Calculated properties

Formula & Symmetry & Functional & Remark & Result & measured \\
\hline
thulium(III) phosphate & I4₁/amd & optB88-vdW & - & single-crystal elastic constant C33 379 GPa; single-crystal elastic constant C44 82.6 GPa; single-crystal elastic constant C66 21.0 GPa & C44 = 67 GPa (zircon, earlier measurement), C66 = 16 GPa (zircon, earlier measurement) \\
B2 RhHf & - & HSE06+D3 & - & lattice parameter a 3.213 Å & a = 3.227 Å (diffraction) \\
GdAlO3 perovskite & Pnma & PBE & - & isotropic shear modulus 108 GPa; E (polycrystalline average) 270 GPa; Poisson's ratio of a randomly oriented polycrystal 0.254; single-crystal elastic constant C11 273 GPa; single-crystal elastic constant C12 118 GPa; single-crystal elastic constant C13 111 GPa & shear modulus = 120 GPa (perovskite, isotropic aggregate value) \\
CeTl₂P₂S₇ & P2₁/c & vdW-DF2 & - & V/N 28.9 Å3/atom & volume = 25.06 Å³/atom (175 K, diffraction) \\
PtZr & Cmcm & r²SCAN+rVV10 & - & formation energy per atom -1.19 eV/atom & formation enthalpy = -190 kJ/mol \\
Fe2TiO4 & Imma & RPBE & - & spin moment of iron 3.31 μ_B & Fe2TiO4 (phase not stated): ordered moment = 4.2 μB (for Fe, 4.2 K) \\
FeK₂Ge₃Se₈ & P2₁ & vdW-DF-cx & in its own antiferromagnetic order & magnetic moment per atom 0.00 μB/atom & - \\
barium gadolinium niobate double perovskite & I4/m & PBE+D3 & - & ε∞ 4.98 & - \\
Ni2TiSn & Fm-3m & PBE+D3 & - & formation energy per atom -0.49 eV/atom & formation enthalpy = -187 kJ/mol (298 K, direct reaction calorimetry) \\
elemental ruthenium & - & r²SCANh & - & lattice parameter a 2.691 Å; unit-cell edge length c 4.245 Å & a = 2.71, c = 4.28 Å (hcp, 298 K) \\
pyrite-type manganese diselenide & - & r²SCAN+D4 & - & calculated band-gap energy 0.71 eV & - \\
Nb₂K₃AsSe₁₁ & Cc & HSE06+D3 & - & formation energy per atom -0.82 eV/atom & - \\